DFT results

[r²SCANh] La₂NiPtO₆ in C2/m, No. 12 (remark: not the ground state): calculated widest gap near the Fermi level = 2.951 eV, calculated gap between filled and empty levels = 2.951 eV, largest spin moment on one atom = 1.696 μB
[SCAN0] Rb₂NaAlH₆ in Fm3̄m, No. 225: calculated widest gap near the Fermi level = 4.332 eV, calculated gap between filled and empty levels = 4.332 eV
[hybrid DFT (HSE06)] chalcopyrite magnesium silicon phosphide, zinc replacing magnesium, 1/8 substitution: calculated widest gap near the Fermi level = 1.997 eV, calculated gap between filled and empty levels = 1.997 eV; vs lab value: undoped MgSiP2 (I-42d): band gap = 2.2 eV
[DFT (r2SCAN)] Ga₆P₄AsSb in P3m1, No. 156: calculated widest gap near the Fermi level = 0.221 eV, calculated gap between filled and empty levels = 0.221 eV